Calculated properties

compound & symmetry & system & experiment & functional & volume [A^3/atom] \\
\hline
CrKSe$_{2}$ & No. 166 & +0.5% (0001) biaxial strain & - & GGA-PBE & 24.1 \\
Mo$_{2}$WTa$_{2}$ & No. 107 & - & - & PET-OMat-S (machine-learned potential) & 16.7 \\
AuNi$_{4}$La & No. 187 & - & - & r²SCAN & 15.5 \\
AlGa$_{2}$N$_{3}$ & No. 119 & - & - & r²SCAN & 11.1 \\
L12 Ag$_{3}$Mg & - & +1.5% (001) biaxial strain & unstrained Ag3Mg (Pm-3m): volume = 17.34 Å³/atom (diffraction) & optB88-vdW & 18.0 \\
TiSi2O6 & C222 & C222 order with 33% unlike pairs & - & rigid-ion Morse (force field) & 15.4 \\
Nb$_{2}$CN & No. 164 & +2% (0001) biaxial strain & - & GGA-PBEsol & 11.0 \\
TiZrSn$_{2}$O$_{6}$ & No. 99 & - & - & PET-MAD-S 1.6 (machine-learned potential) & 13.8 \\
SiGe$_{7}$ & No. 156 & uniaxial strain ∥ [0001]: -3% & - & GFN1-xTB (tight binding) & 23.7 \\
Cr$_{3}$Hf$_{3}$C$_{4}$ & No. 156 & - & - & r²SCAN & 12.9 \\
Co$_{11}$Rh & No. 25 & at 20 gigapascals & - & GGA-PBEsol & 9.9 \\
Cd$_{2}$SeTe & No. 156 & uniaxial strain ∥ [1-100]: -2% & - & AM05 & 31.4 \\
CaSbO$_{3}$ & No. 221 & - & - & SevenNet-l3i5 (machine-learned potential) & 14.5 \\
AlGa$_{2}$P$_{2}$As & No. 156 & at 4 gigapascals & - & GFN1-xTB (tight binding) & 21.2 \\
Hf$_{2}$CaSrO$_{6}$ & No. 123 & - & - & GGA-PBEsol & 13.6 \\
Sc5InN6 & C2/m & - & - & GGA-PBEsol & 11.4 \\
Cd$_{2}$CaP$_{2}$ & No. 164 & - & volume = 22.28 Å³/atom (diffraction) & MACE-MPA-0 (machine-learned potential) & 23.0 \\
InAuMg$_{2}$ & No. 25 & +2% (010) biaxial strain & - & PET-OMat-S (machine-learned potential) & 21.6 \\
cubic ZnSe & - & - & volume = 22.76 Å³/atom (diffraction) & PET-MAD-S 1.6 (machine-learned potential) & 22.7 \\
Nb$_{3}$TaO$_{8}$ & No. 65 & uniaxial strain ∥ [001]: +1% & - & SevenNet-0 (machine-learned potential) & 12.3 \\
PtNi & No. 221 & - & - & PW91 & 13.4 \\
WVSi$_{4}$ & No. 65 & uniaxial strain ∥ [100]: -0.5% & - & r²SCAN & 13.0 \\
Al$_{2}$Ga$_{4}$P$_{3}$As$_{3}$ & No. 156 & uniaxial strain ∥ [11-20]: +1% & - & GGA-PBEsol & 21.6 \\
Ni2GeSi & Pmn21 & - & - & PW91 & 13.1 \\
Al$_{2}$SiO$_{5}$ & No. 63 & - & Al2SiO5 (P-1): volume = 9.17 Å³/atom (diffraction) & GGA-PBE & 9.5 \\
GeSi$_{2}$N$_{4}$ & No. 6 & at 3 gigapascals & - & GFN1-xTB (tight binding) & 11.6 \\
MgZn4O5 & C2/m & +1.5% uniaxial strain along [001] & - & rigid-ion Morse (force field) & 9.2 \\
SnSeTe & No. 186 & - & - & vdW-DF-cx & 28.5 \\
SnSi$_{5}$C$_{6}$ & No. 157 & - & - & GGA-PBEsol & 11.3 \\
Si5GeN8 & Pm & -1.5% uniaxial strain along [100] & - & GGA-PBEsol & 10.7 \\
HfZrC2 & P4/mmm & -3.6% uniaxial strain along [001] & - & r²SCAN & 12.5 \\
CaSnO3 & R-3 & at 9 GPa & CaSnO3 (R-3) at ambient pressure: volume = 13.29 Å³/atom (diffraction) & PBE+D3(BJ) & 12.8 \\